Computed values

orthorhombic HfZrNb2O8 (C222); SevenNet-l3i5 (machine-learned potential) (remark: without LO-TO splitting); highest phonon wavenumber at q = 0 (without LO–TO splitting): 732 cm^-1
trigonal Al3PAs2 (P3m1), -1.2% biaxial strain in the (0001) plane; GGA-PBEsol (remark: without LO-TO splitting); highest phonon wavenumber at q = 0 (without LO–TO splitting): 431 cm^-1
NaCl-type silver(I) chloride; LDA (remark: without LO-TO splitting); highest phonon wavenumber at q = 0 (without LO–TO splitting): 131 cm^-1; vs lab value: highest zone-centre phonon 119 cm⁻¹ (25 K, far-infrared reflection)
trigonal TiSiC2 (P3m1), +1.2% biaxial strain in the (0001) plane; GGA-PBE (remark: without LO-TO splitting); highest phonon wavenumber at q = 0 (without LO–TO splitting): 807 cm^-1